Simulation summary

compound	space group	method	remark	result	measured
ordered Mg$_{0.8}$Zn$_{0.2}$Se$_{0.2}$Te$_{0.8}$	I$\bar{4}$m2, no. 119	PET-OMAD-S (machine-learned potential)	-	elastic stiffness c44 16.68 GPa; VRH Poisson's ratio 0.351; polycrystalline longitudinal sound velocity 3.695 km s⁻¹; speed of sound (shear waves, polycrystal) 1.768 km s⁻¹; elastic Debye temperature θ$_{D}$ 189.0 K	-
NiAg$_{4}$Al$_{5}$	P3m1, no. 156	EAM (force field)	doubtful: it relaxed to a cell whose proportions differ from the given one's by over 8%	elastic stiffness c44 21.22 GPa; VRH Poisson's ratio 0.357	-
CoAs2O6	P-31m	DFT (PBEsol)	-	elastic stiffness c44 58.21 GPa; highest spin magnetic moment among all atomic sites 2.611 Bohr magnetons; VRH Poisson's ratio 0.301; polycrystalline longitudinal sound velocity 6.931 km s⁻¹; speed of sound (shear waves, polycrystal) 3.694 km s⁻¹; elastic Debye temperature θ$_{D}$ 573.0 K	ordered moment = 2.66 μB (for Co, low-temperature neutron powder diffraction)
cubic Laves phase TaCo$_{2}$	-	DFT (PBEsol)	-	elastic stiffness c44 156.7 GPa; highest spin magnetic moment among all atomic sites 0.308 Bohr magnetons; VRH Poisson's ratio 0.281; polycrystalline longitudinal sound velocity 5.812 km s⁻¹; speed of sound (shear waves, polycrystal) 3.209 km s⁻¹; elastic Debye temperature θ$_{D}$ 462.2 K	-
Cu$_{2}$In$_{2}$SnSb	R3m, no. 160	DFT (PBEsol)	-	elastic stiffness c44 22.32 GPa; VRH Poisson's ratio 0.376; polycrystalline longitudinal sound velocity 3.592 km s⁻¹; speed of sound (shear waves, polycrystal) 1.600 km s⁻¹; elastic Debye temperature θ$_{D}$ 193.9 K	-
Sc$_{5}$Sb$_{4}$Se	I4/m, no. 87	PET-OMAD-S (machine-learned potential)	-	elastic stiffness c44 25.18 GPa; VRH Poisson's ratio 0.258; polycrystalline longitudinal sound velocity 4.691 km s⁻¹; speed of sound (shear waves, polycrystal) 2.679 km s⁻¹; elastic Debye temperature θ$_{D}$ 309.4 K	-
Pb3SSe2	P-3m1	PET-MAD-S 1.6 (machine-learned potential)	-	elastic stiffness c44 38.35 GPa; VRH Poisson's ratio 0.295; polycrystalline longitudinal sound velocity 3.234 km s⁻¹; speed of sound (shear waves, polycrystal) 1.743 km s⁻¹; elastic Debye temperature θ$_{D}$ 189.4 K	-
SrLa$_{2}$Ag$_{3}$Au$_{3}$	P$\bar{6}$2m, no. 189	PET-OMat-S (machine-learned potential)	-	elastic stiffness c44 14.50 GPa; VRH Poisson's ratio 0.395; polycrystalline longitudinal sound velocity 2.793 km s⁻¹; speed of sound (shear waves, polycrystal) 1.164 km s⁻¹; elastic Debye temperature θ$_{D}$ 133.4 K	-